DFT results

1. CdSnO2 (space group P4mm): PBE+D3(BJ) cell parameter along the c axis 4.326 angstrom, theoretical density 6.416 g/cm3, average nearest-neighbor distance 2.221 angstrom
2. Li2SrSnS4 (space group I-42m), -1.2% uniaxial deformation along [100]: GGA-PBEsol cell parameter along the c axis 7.872 angstrom, theoretical density 3.357 g/cm3, average nearest-neighbor distance 2.486 angstrom, shortest Li–X distance (X in the first shell) 2.432 angstrom, longest Li–neighbour distance in the first coordination sphere 2.454 angstrom, average lateral strain 0.394 % [measured: unstrained Li2SrSnS4 (tetragonal, I-42m): a = 6.659, c = 7.918 Å, density = 3.296 g/cm³ (calculated from X-ray cell)]
3. CuBiOTe (space group P4/nmm), +2% biaxial strain in the (100) plane: r²SCAN cell parameter along the c axis 9.833 angstrom, theoretical density 8.601 g/cm3, average nearest-neighbor distance 2.499 angstrom, shortest Te–X distance (X in the first shell) 2.654 angstrom, longest Te–neighbour distance in the first coordination sphere 2.674 angstrom, strain perpendicular to the (100) plane -1.357 % [measured: unstrained CuBiOTe (P4/nmm): a = 4.042, c = 9.532 Å (powder XRD)]
4. Ga2TeSe (space group R-3m), +2% isotropic strain within the (11-20) plane: GGA-PBEsol cell parameter along the c axis 19.92 angstrom, theoretical density 6.322 g/cm3, average nearest-neighbor distance 2.786 angstrom, shortest Te–X distance (X in the first shell) 2.882 angstrom, longest Te–neighbour distance in the first coordination sphere 2.916 angstrom, strain perpendicular to the (11-20) plane -1.569 %